Calculated properties

Q: What does EAM (force field) give for TaWCo3Cu in R3m, No. 160 (biaxially strained by +1% in the (0001) plane)?
A: The energy relative to the unstrained structure is 2.570 meV per atom and the mean biaxial stress (tension positive) is 3.138 GPa.

Task: estimate the r2SCAN result for WAs2 in C2/m, No. 12 (biaxially strained by -2.4% in the (010) plane).
Answer: DOS within ~0.2 eV of EF 0.395 states/eV per atom

Task: estimate the LDA result for Hg3SeTe2 in P3m1, No. 156 (-3.6% strain along [0001], no Poisson relaxation).
Answer: energy relative to the unstrained structure 10.40 meV per atom and applied uniaxial stress (σ > 0 for tension) -2.914 GPa

Task: estimate the PBEsol result for antiperovskite Co3SnC.
Answer: DOS within ~0.2 eV of EF 0.806 states/eV per atom, spin polarization around the Fermi energy -15.69 % and maximum spin magnetic moment on a single atom 0.550 Bohr magnetons

Task: estimate the MACE-MPA-0 (machine-learned potential) result for TiSnSi2O8 in P3, No. 143 (ordering with P3 symmetry, 50% of pairs unlike).
Answer: average volume per atom 19 Å³/atom

Q: What does PBE give for Cd6SSe2Te3 in Cm, No. 8 (biaxially strained by -1.5% in the (001) plane)?
A: The maximum first-shell S–neighbour separation r_max is 2.637 angstrom and the strain along the (001) plane normal is 1.701 %.

Task: estimate the PBEsol result for HGaO2 in Pnnm, No. 58.
Answer: ΔEf -1.7 eV per atom
Experimentally, HGaO2 (Pnma) has a formation enthalpy of -1.827 eV/atom (powder, from solubility measurements and heat-capacity entropy).

Task: estimate the HSE06@PBE result for zincblende BP in F-43m, No. 216 (uniaxial [110] strain of -2%).
Answer: calculated smallest direct gap 3.963 eV
Experimentally, BP (F-43m) has a smallest direct gap of 4.25 eV (film, photo- and electroreflectance).

Task: estimate the PBE result for Au2NiAg in F-43m, No. 216 (using the Cu2NiAg cell parameters).
Answer: mean distance to the closest neighbouring atom 2.577 angstrom and average distance from the Au site to its 8 nearest neighbors 2.577 angstrom

Q: What does rev-vdW-DF2 give for Ag3Cu3Ga2 in P-6m2, No. 187 (remark: doubtful: it includes the strain energy of another functional's geometry)?
A: The ΔEf is 0.0 eV per atom.

Q: What does PW91 give for Cd2AsI in P3m1?
A: The ΔEf is -0.3 eV per atom.

Q: What does PBEsol give for hcp Y?
A: The lowest optical phonon frequency at Γ (imaginary shown as negative) is 88.22 1/cm.